CsVI3 in P63/mmc, (10-10) surface, 13.8 Å film by r²SCAN+D3(BJ)-ATM (remark: not the ground state) → CBM depth below vacuum 2.2 eV
MgY$_{8}$S$_{4}$(101) slab in I4/m, t$_{film}$ = 11.0 Å by SOGGA → work function Φ 3.0 eV
ZrMoSi(001) slab in Pnma, t$_{film}$ = 4.1 Å by HSE (remark: doubtful: it includes the strain energy of another functional's geometry) → surface formation energy 2.7 J/m2
CoAl$_{6}$Si$_{2}$ in P$\bar{6}$2m, Ge dopant on a Si site, dopant: Ge, 25% by HSE → DOS near E$_{F}$ (about ±0.4 eV) 0.192 states/eV per atom
NiAu$_{4}$Cu$_{5}$ in P4/mmm by r²SCAN → formation energy from the elements 0.0 eV/atom
Ce4Rh12Si in Im-3m, neutral Ce vacancy, 34-atom cell, from the pure elements by PET-OMat-S (machine-learned potential) → E$_{f}$ 5.4 eV
Cr4Al, (110) film, about 9 Å thick ({310} on the underlying cubic axes) by r²SCAN → work function Φ 3.9 eV
CeAl in Cmcm, (110) surface, 14.4 Å film by GGA-PBEsol → DOS near E$_{F}$ (about ±0.2 eV) 2.884 states/eV per atom, spin polarization near the Fermi level 55.82 %, highest spin moment of any atom 0.928 Bohr magnetons
ilmenite-type ZnGeO3 in R-3, Sn substituting for Zn, 1 in 8 by HSE → lattice constant a 5.000 Å, cell length c 14.31 Å, average of the 3 shortest interatomic distances from the doping site 2.198 Å, per-atom volume change ΔV/V$_{0}$ 4.505 %
MgSiPAs in Cc, (010) surface, 8.3 Å film by HISS → CBM depth below vacuum 4.1 eV
Cu4In3AlO8 in C2/m, neutral O interstitial, 32-atom cell by PBEsol+DMFT → maximum long-time d-shell magnetic moment in the paramagnetic phase 0.004 Bohr magnetons, maximum equal-time d-shell moment 0.260 Bohr magnetons
Ag3PO4 in R3c by r²SCAN0 → calculated widest DOS gap near the Fermi level E$_{F}$ 3.070 eV, calculated E$_{LUMO}$ − E$_{HOMO}$ 3.070 eV
Ta$_{2}$V$_{2}$CrRh in Pm by GGA-PBEsol → DOS near E$_{F}$ (about ±0.4 eV) 0.783 states/eV per atom, formation energy referenced to the Cmmm phases of V$_{4}$CrRh and Ta$_{4}$CrRh 31.06 meV per atom
ordered K$_{0.5}$Na$_{0.5}$NbO$_{3}$ in Pm, Cl dopant on an O site (site 1 of 6), site fraction 1/24 by HSE → calculated widest DOS gap near the Fermi level E$_{F}$ 2.839 eV, calculated E$_{LUMO}$ − E$_{HOMO}$ 0.000 eV
Zr$_{2}$Ti$_{3}$VN$_{8}$ in Cm by r²SCAN+D3(BJ) → formation energy from the elements -1.7 eV/atom
KLaS$_{2}$ (potassium lanthanum sulfide) in R$\bar{3}$m, (11$\bar{2}$0) slab, t$_{film}$ = 8.5 Å by HSE12s → calculated bandgap energy 3.4 eV [experiment: KLaS2 (R-3m): band gap = 3.82 eV (doped, band edge in photoluminescence excitation)]
Pd5Zn4Al in P4/mmm, (110) surface, 6.6 Å film by optB88-vdW (remark: doubtful: it includes the strain energy of another functional's geometry) → surface formation energy 1.4 J/m2
Al4PAsSb2 in Amm2, Se substituting for P, 1 in 4 by MACE-MPA-0 (machine-learned potential) → substitutional energy -0.1 eV
La$_{6}$Ru$_{2}$Zn in C2/m by GGA-PBEsol → DOS near E$_{F}$ (about ±0.2 eV) 0.981 states/eV per atom, VRH shear modulus G 16.65 GPa, Hill-averaged Young's modulus 44.03 GPa, polycrystalline Poisson's ratio ν (Hill average) 0.322, longitudinal sound velocity v$_{l}$ (polycrystalline) 2.869 km/s, S-wave velocity of the polycrystalline material 1.470 km/s
Sn$_{2}$Se$_{3}$ (tin sesquiselenide) in Pnma, (010) slab, t$_{film}$ = 6.0 Å by r²SCAN → average nearest-neighbour interatomic distance 2.576 Å, vertical distance between the film's topmost and bottommost nuclei 6.553 Å, shortest interatomic distance d$_{min}$ 2.408 Å
ordered CaAu$_{2}$In$_{0.5}$Al$_{1.5}$ in P$\bar{4}$m2, neutral In-on-Au antisite defect (site 1 of 3), 30-atom simulation cell by r²SCAN+SOC → DOS near E$_{F}$ (about ±0.4 eV) 0.383 states/eV per atom
Pt$_{3}$Au$_{2}$, film, in (0001) orientation,, ~12 Å thick ({111} of the parent cubic lattice) by vdW-DF3-opt2 → work function Φ 6.2 eV
Sr$_{3}$In$_{3}$SnGe$_{2}$H$_{3}$ in R3 by r²SCAN → S-wave velocity of the polycrystalline material 2.438 km/s, elastic Debye temperature θ$_{D}$ 282.5 K
Pd$_{5}$Ni$_{2}$(100) slab in I4/mmm, t$_{film}$ = 4.0 Å by r²SCAN+SOC → calculated bandgap energy 0.0 eV
BiSbSi2O7 in C2 by GGA-PBEsol → total (electronic + ionic) dielectric constant 19
Ti2CrCN2 in Immm, (010) surface, 8.3 Å film by PBEsol+DMFT → maximum long-time d-shell magnetic moment in the paramagnetic phase 3.220 Bohr magnetons, maximum equal-time d-shell moment 3.448 Bohr magnetons
ZrMoSeTe$_{3}$ in P3m1, neutral vacancy on the Te sublattice (site 3 of 3), 24-atom simulation cell by HSE (remark: doubtful: the average over energy may be far from the value at the Fermi level itself, and can even change the other way) → DOS near E$_{F}$ (about ±0.4 eV) 0.149 states/eV per atom
As$_{2}$Se$_{3}$ (arsenic triselenide) in P$\bar{3}$m1, two-dimensional structure, number of layers: 3 by LDA (VWN) → CBM effective mass 0.09 m0
Mn$_{2}$ZnC, film, in (11$\bar{2}$0) orientation,, ≈8-Å-thick layer, indices in the ordered crystal's lattice basis by r²SCAN → total magnetic moment per atom 1.3 μB per atom
ScHfSb in P4/nmm, In dopant on a Sb site, site fraction 1/8 by r²SCAN → lattice constant a 4.221 Å, cell length c 7.739 Å, average of the 9 shortest interatomic distances from the doping site 3.003 Å, per-atom volume change ΔV/V$_{0}$ 0.635 %
Ti2In5 in P4/mbm, Hf substituting for Ti, 1 in 8 by r²SCAN → DOS near E$_{F}$ (about ±0.4 eV) 0.614 states/eV per atom
RbCaH3 in Pm-3m, Ag substituting for Ca, 1 in 8 by LAK (remark: doubtful: it includes the strain energy of another functional's geometry) → substitutional energy 4.1 eV